{"formula": "SnHfS₃Se", "sg": "Cm", "case": "-2.4% [010] uniaxial strain", "xc": "rev-vdW-DF2", "theoretical bandgap [eV]": 0.00}
{"formula": "Cd₂HgS₂Se", "sg": "P3m1", "xc": "DFT-r2SCAN", "atomic volume [Å3/atom]": 26.8}
{"formula": "PbMg₃SrN₄", "sg": "Cm", "case": "+3% [001] uniaxial strain", "xc": "TM", "theoretical lowest direct band-gap energy E_dir [eV]": 0.515}
{"formula": "GaAg₂PtSc₄", "sg": "R3̄m", "xc": "TM", "remark": "doubtful: it includes the strain energy of another functional's geometry", "formation energy [eV per atom]": -0.59}
{"formula": "sulfur(VI) oxide (SO₃)", "sg": "P2₁/c", "case": "-2% [001] uniaxial strain", "xc": "rev-vdW-DF2", "atomic volume [Å3/atom]": 12.9, "experimental value": "unstrained SO3 (P21/c): volume 13.78 Å³/atom (diffraction)"}
{"formula": "Al6BP7", "sg": "R3m", "xc": "DFT-r2SCAN", "cell length a [angstrom]": 3.786, "length of lattice vector c [angstrom]": 65.30, "ρ [g/cm³]": 2.394, "mean nearest-neighbour (NN) spacing [angstrom]": 2.282}
{"formula": "PdMnN₂", "sg": "I4̄2d", "case": "-1.2% [100] uniaxial strain", "xc": "DFT-r2SCAN", "electronic DOS in a window of about ±0.2 eV centered on the Fermi energy [states/eV per atom]": 0.743, "elastic strain energy [meV atom⁻¹]": -0.281, "tension-positive uniaxial stress [GPa]": -0.479}
{"formula": "CsH₃Cd₂S₂O₁₀", "sg": "C2/m", "xc": "DFT-PBEsol", "remark": "without LO-TO splitting", "highest-frequency Γ mode without LO–TO splitting [cm-1]": 3528}
{"formula": "PdRuP", "sg": "F4̄3m", "xc": "DFT-HSE06", "bulk elastic modulus [GPa]": 241}
{"formula": "FeCo2Ge", "sg": "P4/mmm", "xc": "MACE-MPA-0 (machine-learned potential)", "single-crystal elastic constant C44 [GPa]": 134.2, "ν (Hill average)": 0.336, "longitudinal sound speed in the polycrystalline material [km/s]": 5.886, "speed of sound (shear waves, polycrystal) [km/s]": 2.929, "θD from the mean sound velocity [K]": 430.5}
{"formula": "La2CrRu3P4", "sg": "P-4m2", "xc": "DFT-HSE06", "remark": "doubtful", "theoretical bandgap [eV]": 0.00}
{"formula": "FeRh₂Sr₂", "sg": "Immm", "xc": "DFT-r2SCAN", "remark": "not the ground state", "net spin moment [Bohr magnetons per atom]": 0.73}
{"formula": "TiFeN", "sg": "P4/nmm", "xc": "DFT-r2SCAN", "formation energy [eV per atom]": -1.21}
{"formula": "Ni₂SSe₂", "sg": "R3̄m", "xc": "r2SCAN+rVV10", "cell length a [angstrom]": 3.441, "length of lattice vector c [angstrom]": 23.36, "ρ [g/cm³]": 6.391, "mean nearest-neighbour (NN) spacing [angstrom]": 2.354, "shortest S–X distance (X in the first shell) [angstrom]": 2.447, "largest S–ligand distance in the first coordination shell [angstrom]": 2.447}
{"formula": "Mo₄WSi₃", "sg": "I4/mcm", "xc": "DFT (LDA)", "electronic DOS in a window of about ±0.4 eV centered on the Fermi energy [states/eV per atom]": 0.640}
{"formula": "Ba2NiF6", "sg": "P-3m1", "xc": "DFT-HSE06", "me* [m₀]": 4.03}